Sr3GeO5 in No. 215, under an applied pressure of 10 GPa | r2SCAN | atomic volume: 15 Å³ per atom
Zr3C2 in No. 167 | r2SCAN+SOC | mean density of states in a window of roughly ±0.2 eV centred on EF: 0.539 states/eV per atom
Cd3MgSeTe3 in No. 5, at the lattice parameters of MgMn3SeTe3 | PBEsol | mean nearest-neighbour distance: 2.604 Å | mean distance between the cadmium site and the 4 closest atoms: 2.662 Å
L12 FeNi3, +2.4% biaxial strain parallel to (001) | EAM (force field) (remark: without LO-TO splitting) | top zone-centre optical mode: 310 cm-1
Ag2SiS3 in No. 9 | PBEsol+D3 | atomic volume: 20 Å³ per atom
NaKSiF6 in No. 149 | SevenNet-0 (machine-learned potential) | E_f: -3.1 eV per atom
FeNi2Ag in R-3m | r2SCAN | E_f: 0.2 eV per atom
Al2Ga4As5P in No. 8 | HISS (remark: doubtful: it includes the strain energy of another functional's geometry) | excess enthalpy over a mechanical mixture of Cmc21 Ga2AlP3 and Cmc21 Ga2AlAs3: 7.256 meV per atom
FeVO3 in No. 146 | r2SCAN (remark: doubtful) | lowest Γ-point phonon frequency excluding acoustic modes (imaginary reported as negative): -283.4 cm-1
Tl2Fr2I3Br in No. 6, uniaxially strained by +2% along [001] | r2SCAN | calculated band gap: 3.3 eV
InYGe2O7 in No. 5, -1% biaxial strain parallel to (001) | r2SCAN | εs: 11
NbZrLaO6 in No. 149 | HSE06 | calculated band gap: 5.3 eV
Sn2Mg2Sr in No. 139, uniaxially strained by -1.2% along [110] | PBEsol | lowest Γ-point phonon frequency excluding acoustic modes (imaginary reported as negative): 42.78 cm-1
GaCu5 in No. 65, +2% biaxial (001) strain at constant perpendicular cell length | HSE06 (remark: without LO-TO splitting) | top zone-centre optical mode: 202 cm-1
YRbK2I6 in No. 146 | PBEsol | atomic volume: 48 Å³ per atom
A15 Fe, +2.4% biaxial (001) strain at constant perpendicular cell length | PBEsol | lowest Γ-point phonon frequency excluding acoustic modes (imaginary reported as negative): 140.9 cm-1
Ga2Co2Ge in No. 164 | LDA | E_f: -0.4 eV per atom
ZnCo2V in No. 225 | r2SCAN+SOC | net spin moment: 0.3 μB per atom
ZnCdMgO3 in No. 11 | PBEsol | atomic volume: 11 Å³ per atom
wurtzite ZnS in P63mc, +4.5% shear strain between [1-100] and [0001] | vdW-DF3-opt2 | calculated direct gap Eg,dir: 1.948 eV; vs measured: unstrained ZnS (2H, P63mc): band gap = 3.91 eV (2 K, gap at Gamma)
CsCu2BiCl6 in R-3 | PBEsol | E_f: -1.0 eV per atom
Sc4Mo2AsTe in Cmmm | HSE06 | E_f: 0.2 eV per atom
Sn2AlLa in No. 164, at the lattice parameters of LaAlGe2 | PBEsol | mean nearest-neighbour distance: 2.701 Å | average distance from the Sn site to its first coordination shell: 2.609 Å
Ni2RuMo in No. 139 | PBEsol | lowest Γ-point phonon frequency excluding acoustic modes (imaginary reported as negative): 128.0 cm-1 | ρab (phonon-limited, 300 K): 35.94 micro-ohm cm | phonon contribution to the c-axis resistivity at room temperature: 36.28 micro-ohm cm | λep: 0.919 | electronic mean free path at room temperature: 2.172 nm
ZnMgGe2P4 in No. 82 | HSE06 | calculated band gap: 2.0 eV
GaTi3C in No. 63, -2.4% uniaxial deformation along [001], cell otherwise fixed | MACE-MPA-0 (machine-learned potential) | strain energy: 6.347 meV per atom | σ (uniaxial, tension positive): -6.110 GPa
YNi3Ga2 in Cmmm | PET-OMat-S (machine-learned potential) | atomic volume: 15 Å³ per atom; vs measured: YNi3Ga2 (P6/mmm): volume = 14.99 Å³/atom (diffraction)
SiF4 in No. 217 | PBEsol+D3(BJ) | atomic volume: 15 Å³ per atom; vs measured: volume = 15.83 Å³/atom (diffraction)
Pt2PdMnO6 in No. 65 | AM05 (remark: not the ground state) | mean density of states in a window of roughly ±0.4 eV centred on EF: 0.201 states/eV per atom | electron spin polarization in an energy window around EF: 4.83 % | highest spin magnetic moment among all atomic sites: 4.355 Bohr magnetons
Ta4N3 in No. 139 | GAM | atomic volume: 12 Å³ per atom
CsSbO2 in No. 15, at the lattice parameters of RbSbO2 | HSE06 | calculated band gap: 3.4 eV
Sn2TiMg5 in No. 21 | PBEsol | bulk modulus K: 55 GPa